PBEsol run on ScP in Fm-3m, on the lattice of ScAs finished: λ = 0.131, electron mean free path (EMFP) at 300 K = 24.03 nm
PBEsol run on Nb3Sb in Pm-3n, at 3 GPa finished: λ = 0.305, electron mean free path (EMFP) at 300 K = 6.343 nm; vs experiment: Nb3Sb (Pm-3n) at ambient pressure: electron–phonon coupling constant 0.3 (polycrystal, by McMillan's formula, McMillan equation)
r2SCAN run on rock-salt LaTe in Fm3̄m (remark: doubtful) finished: λ = 0.497
PBEsol run on tetragonal Pt₂Si, +2.25% uniaxial strain along [100], other dimensions held finished: λ = 0.283, electron mean free path (EMFP) at 300 K = 33.08 nm
r2SCAN run on hcp Zn in P63/mmc, +1.2% uniaxial strain along [11-20] finished: λ = 0.405, electron mean free path (EMFP) at 300 K = 17.42 nm; vs experiment: unstrained Zn (hcp, P63/mmc): electron–phonon coupling constant 0.38
PBEsol run on Rb in Im3̄m, at 6 GPa finished: λ = 0.132, electron mean free path (EMFP) at 300 K = 22.19 nm
PBEsol run on A15 Mo3Al in Pm-3n, at 12 GPa finished: λ = 0.258, electron mean free path (EMFP) at 300 K = 9.942 nm
PBEsol run on Heusler TiRu₂Al in Fm3̄m, on the lattice of WRu2Al finished: λ = 0.509, electron mean free path (EMFP) at 300 K = 3.920 nm
PBEsol run on intermetallic Au₃Pd in Pm3̄m, on the lattice of Au3Cu finished: λ = 0.097, electron mean free path (EMFP) at 300 K = 49.36 nm
PBEsol run on rock-salt ScAs in Fm-3m finished: λ = 0.120, electron mean free path (EMFP) at 300 K = 27.46 nm
r2SCAN run on Al in Fm3̄m, +1% biaxial strain in the (110) plane, other dimensions held finished: λ = 0.400, electron mean free path (EMFP) at 300 K = 25.03 nm; vs experiment: unstrained Al (Fm-3m): electron–phonon coupling constant 0.38 (by McMillan's formula, inverted McMillan formula from Tc and the Debye temperature)
r2SCAN run on damiaoite (PtIn₂) finished: λ = 0.338, electron mean free path (EMFP) at 300 K = 17.32 nm
PBEsol run on rock-salt ZrN, at 7.5 GPa finished: λ = 0.655, electron mean free path (EMFP) at 300 K = 6.720 nm; vs experiment: ZrN (Fm-3m) at ambient pressure: electron–phonon coupling constant 0.67
PBEsol run on intermetallic HfRhCoAl in P4mm (remark: doubtful) finished: λ = 0.369
r2SCAN run on intermetallic ZrNbMo₂ in Fm3̄m (remark: doubtful) finished: λ = 0.771
PBEsol run on B2 RuZr finished: λ = 0.171, electron mean free path (EMFP) at 300 K = 31.60 nm